Simulation summary

Ni1 Si4 Ta3 [Pm]
functional: rSCAN
calculated bandgap energy: 0.00 eV

ordered Hf0.5Ti0.5Ge [R-3m]
functional: DFT-PBE
atomic volume: 18.8 Å³/atom

ordered ZnS0.5Se0.5 [Cm], [001], [010] shear strain component = +5.4%
functional: DFT (LDA)
electron effective mass: 0.13 mₑ

marcasite-type ruthenium diarsenide
functional: PET-MAD-S 1.6+D3(BJ) (machine-learned potential)
atomic volume: 16.6 Å³/atom
lab value: volume = 16.61 Å³/atom (diffraction)

Cd4 S1 Se1 Te2 [Pm], biaxially strained by -1.2% in the (001) plane
functional: Stillinger-Weber (force field)
atomic volume: 29.5 Å³/atom

La2TaSbO8 [Cm]
functional: DFT-PBEsol
smallest first-neighbour distance of oxygen: 1.890 Å
longest O–X distance (X = first-shell neighbor): 2.093 Å

SnSb2Te4 [R-3m]
functional: LDA (VWN)
remark: doubtful: the gap is so narrow that the bands may be crossed or inverted
calculated bandgap energy: 0.05 eV

Ge2Si [P3m1]
functional: PET-OMat-S (machine-learned potential)
atomic volume: 22.6 Å³/atom